Simulation summary

| Crystal | Symmetry | Case | Theory | Remark | Result | experiment |
|---|---|---|---|---|---|---|
| tetragonal ordered Al₀.₈Ga₀.₂As | I4̄ | - | PBEsol+D3 | - | hole conductivity effective mass (directional harmonic mean) 0.209 m_0 | - |
| LiIn2S3I | Cm | on the lattice of LiIn2Se3I | DFT (PBEsol) | doubtful | hole conductivity effective mass (directional harmonic mean) 1.095 m_0 | - |
| orthorhombic Hg₃BeS₂Se₂ | Cmm2 | - | r2SCAN meta-GGA | - | hole conductivity effective mass (directional harmonic mean) 0.799 m_0; median of the energy distribution of optical transitions 3.967 eV | - |
| tetragonal Li₂SrGeSe₄ | I4̄2m | at 0.5 GPa | DFT-LDA | - | hole conductivity effective mass (directional harmonic mean) 0.544 m_0 | - |
| Mg2Cd8S6TeSe3 | Pm | at 2 GPa | TASK | - | hole conductivity effective mass (directional harmonic mean) 0.635 m_0 | - |
| orthorhombic ordered Sn₀.₇₅Ge₀.₂₅O₂ | Pmmm | +0.5% biaxial strain in the (010) plane | r2SCAN meta-GGA | - | hole conductivity effective mass (directional harmonic mean) 1.601 m_0; strain energy Es 0.791 meV atom⁻¹; mean in-plane stress σ∥ (positive = tensile) 2.654 GPa | - |
| α-SrSiO₃ | - | +1.2% uniaxial strain along [010] | DFT (PBEsol) | doubtful | hole conductivity effective mass (directional harmonic mean) 4.109 m_0 | - |
| triclinic calcium lead oxide CaPb₂O₅ | P1̄ | - | MGGAC | doubtful | hole conductivity effective mass (directional harmonic mean) 1.962 m_0 | - |
| rhombohedral HgMg₄Se₂Te₃ | R3m | - | DFT (PBEsol) | - | hole conductivity effective mass (directional harmonic mean) 0.229 m_0 | - |
| monoclinic InGaAl₈As₄P₆ | Pm | -1.5% biaxial strain in the (001) plane | WC | - | hole conductivity effective mass (directional harmonic mean) 0.289 m_0 | - |
| α-Li₃N | - | +1.2% biaxial strain in the (0001) plane | DFT-LDA | - | hole conductivity effective mass (directional harmonic mean) 1.332 m_0 | - |
| cubic yttrium zirconium sulfide Y₂Zr₂S₇ | Fd3̄m | - | DFT (PBEsol) | doubtful | hole conductivity effective mass (directional harmonic mean) 0.263 m_0 | - |
| monoclinic magnesium cadmium mercury sulfide Mg₄CdHgS₆ | P2/m | - | DFT (PBEsol) | - | hole conductivity effective mass (directional harmonic mean) 0.596 m_0; Voigt–Reuss–Hill shear modulus 32.69 GPa; Young's modulus (Voigt–Reuss–Hill average) 86.20 GPa; ν_VRH 0.319; speed of sound (longitudinal, polycrystalline) 5.201 km s⁻¹ | - |
| monoclinic MgSiO₃ | P2₁/c | +2% biaxial strain in the (100) plane | optB86b-vdW | - | hole conductivity effective mass (directional harmonic mean) 5.697 m_0 | - |
| trigonal Sr₂CN₂Cl₂ | P3̄m1 | - | optB86b-vdW | doubtful | hole conductivity effective mass (directional harmonic mean) 3.222 m_0 | - |
| orthorhombic Li₃ClI₂ | Imm2 | - | PBEsol+D3(BJ) | - | hole conductivity effective mass (directional harmonic mean) 1.152 m_0; Voigt–Reuss–Hill shear modulus 3.78 GPa; Young's modulus (Voigt–Reuss–Hill average) 10.59 GPa; ν_VRH 0.400; speed of sound (longitudinal, polycrystalline) 2.645 km s⁻¹ | - |
| hexagonal magnesium scandium tin oxide MgSc₂SnO₆ | P6̄m2 | - | r2SCAN meta-GGA | - | hole conductivity effective mass (directional harmonic mean) 1.461 m_0 | - |
| tetragonal Mg₂GeTe₄ | I4̄2m | - | r2SCAN meta-GGA | - | hole conductivity effective mass (directional harmonic mean) 0.548 m_0; Voigt–Reuss–Hill shear modulus 10.14 GPa; Young's modulus (Voigt–Reuss–Hill average) 26.70 GPa; elastic constant C11 36.68 GPa; elastic constant C12 13.89 GPa | - |
| tetragonal Bi₂O₂Se | I4/mmm | +0.75% shear strain between [001] and [100] | LDA (VWN) | doubtful | hole conductivity effective mass (directional harmonic mean) 0.465 m_0 | unstrained Bi2O2Se (I4/mmm): hole mass = 2.41 m_e (single crystal, longitudinal, ARPES) |
| orthorhombic ordered In₀.₅Al₀.₅N | Pca2₁ | on the lattice of GaAlN2 | DFT (PBEsol) | - | hole conductivity effective mass (directional harmonic mean) 0.675 m_0 | - |
| triclinic PbHgZn₂Te₂Se₂ | P1 | - | DFT (PBEsol) | doubtful | hole conductivity effective mass (directional harmonic mean) 0.630 m_0 | - |
| orthorhombic Ba₂Sr₂Se₃Te | Pmmm | -1% biaxial strain in the (001) plane | DFT (PBEsol) | - | hole conductivity effective mass (directional harmonic mean) 0.376 m_0; strain energy Es 1.965 meV atom⁻¹; mean in-plane stress σ∥ (positive = tensile) -0.801 GPa | - |
| trigonal potassium zinc cobalt hydride KZnCoH₆ | P312 | - | r2SCAN meta-GGA | - | hole conductivity effective mass (directional harmonic mean) 1.946 m_0 | - |
| orthorhombic strontium tantalum nitride Sr₃TaN₃ | Cmcm | - | BLYP | doubtful | hole conductivity effective mass (directional harmonic mean) 1.375 m_0 | - |